PET-OMAD-S (machine-learned potential) predicts that V2TaTiC4 in P2/c, no. 13 has a mean atomic volume of 9.6 Å^3/atom.
PBEsol gives Sn2Zn3O5 in Imm2 a mean atomic volume of 15.1 Å^3/atom.
PBE predicts that CuAl7 in P-6m2, no. 187 has a mean atomic volume of 15.8 Å^3/atom.
PBEsol gives ordered Sn0.5Ge0.5 in I-4m2, no. 119 (-1% strain applied along the [110] axis) a mean atomic volume of 22.4 Å^3/atom.
PBEsol gives AlSb in Cmcm, no. 63 a mean atomic volume of 22.9 Å^3/atom. Measurements on AlSb (F-43m) find a volume of 28.86 Å³/atom (diffraction).
PBEsol gives GaAlBi2 in P3m1 (+3% biaxial strain in the (0001) plane) a mean atomic volume of 33.3 Å^3/atom.
PBE gives RbBaInP2 in P-4m2 a mean atomic volume of 40.7 Å^3/atom.
PET-OMat-S (machine-learned potential) gives Co2Ni3Si10 in C2/m, no. 12 (+2% (001) biaxial strain) a mean atomic volume of 13.2 Å^3/atom.
PET-MAD-S 1.6 (machine-learned potential) gives Ge2SiC in Pmm2 (-1% uniaxial strain along [010]) (remark: doubtful: it relaxed to a cell whose proportions differ from the given one's by over 8%) a mean atomic volume of 15.8 Å^3/atom.
Stillinger-Weber (force field) predicts that zinc-blende ZnS in F-43m has a mean atomic volume of 19.7 Å^3/atom. In experiments on it, the volume is 19.84 Å³/atom (diffraction).
rigid-ion Morse (force field) predicts that Ba4Ti3O10 in Cmce, no. 64 (-1.2% strain applied along the [010] axis) has a mean atomic volume of 13.8 Å^3/atom.
PET-OMat-S (machine-learned potential) gives ordered AlAs0.5Sb0.5 in R3m, no. 160 (+1.5% (0001) biaxial strain) a mean atomic volume of 27.4 Å^3/atom.
PBE predicts that B2 MgAu in Pm-3m, no. 221 has a mean atomic volume of 17.8 Å^3/atom. In experiments on it, the volume is 17.31 Å³/atom (diffraction).
PBEsol gives Sb2O5 in P21/c, no. 14 (-0.8% (100) biaxial strain) a mean atomic volume of 11.4 Å^3/atom. In the lab, unstrained Sb2O5 (C2/c) shows a volume of 11.37 Å³/atom (diffraction).
BLYP gives cubic perovskite PbSnO3 (P = 9 GPa) a mean atomic volume of 13.7 Å^3/atom. In experiments on PbSnO3 (Fd-3m) at ambient pressure, the volume is 15.39 Å³/atom (diffraction).
MACE-MPA-0 (machine-learned potential) predicts that Ta4NBr in P4mm has a mean atomic volume of 16.8 Å^3/atom.
MACE-MPA-0 (machine-learned potential) gives Si5CGe4 in R3m, no. 160 (+2% strain applied along the [0001] axis) a mean atomic volume of 19.8 Å^3/atom.
r2SCAN gives VPt2Si3 in Pmc21, no. 26 (+1% (001) biaxial strain) a mean atomic volume of 14.5 Å^3/atom.
MACE-MPA-0 (machine-learned potential) gives IrCo3 in P-6m2 a mean atomic volume of 12.1 Å^3/atom.
GFN1-xTB (tight binding) predicts that CaF2-type CoSi2 (+3% strain applied along the [110] axis) has a mean atomic volume of 13.8 Å^3/atom. As measured, unstrained CoSi2 (Fm-3m) has a volume of 12.87 Å³/atom (diffraction).
PBE gives Pb4SSe2Te in C2/m, no. 12 (+2% strain applied along the [010] axis) a mean atomic volume of 30.9 Å^3/atom.
SevenNet-l3i5 (machine-learned potential) predicts that Na2SiO3 in Cmc21, no. 36 has a mean atomic volume of 13.3 Å^3/atom. Experimentally, Na2SiO3 (Cmc21) has a volume of 12.58 Å³/atom (diffraction).
PET-MAD-S 1.6 (machine-learned potential) predicts that NbTi3Si4 in Pmmm (-1.5% biaxial strain in the (100) plane) has a mean atomic volume of 14.5 Å^3/atom.
PBE+D3(BJ) gives MgCdZnO3 in P3m1, no. 156 (-1.5% strain applied along the [1-100] axis) a mean atomic volume of 10.9 Å^3/atom.
GFN1-xTB (tight binding) gives rock-salt VC in Fm-3m, no. 225 (-2% (001) biaxial strain) a mean atomic volume of 8.6 Å^3/atom. Experiment gives unstrained VC (Fm-3m) a volume of 9.14 Å³/atom (diffraction).
LDA predicts that moncheite (PtTe2) has a mean atomic volume of 23.5 Å^3/atom. In experiments on it, the volume is 24.43 Å³/atom (diffraction).
LDA predicts that ordered Zr0.5Ti0.5O2 in P21, no. 4 (+3% strain applied along the [010] axis) has a mean atomic volume of 10.3 Å^3/atom.
PET-OMat-S (machine-learned potential) gives LaLuS3 in P3m1 a mean atomic volume of 24.6 Å^3/atom.
PBE+D3 gives ordered GaTe0.75S0.25 in P3m1, no. 156 (-3% (0001) biaxial strain) a mean atomic volume of 27.6 Å^3/atom.
PBEsol predicts that ordered Sn0.25Ge0.125Si0.625 in P3m1, no. 156 has a mean atomic volume of 23.3 Å^3/atom.
CHGNet 0.3.0 (machine-learned potential) predicts that In4As3P in P-43m (+2.25% uniaxial strain along [001]) has a mean atomic volume of 28.9 Å^3/atom.
PBE gives Ca2BiTaO6 in P21/c, no. 14 (P = 4 GPa) a mean atomic volume of 13.9 Å^3/atom.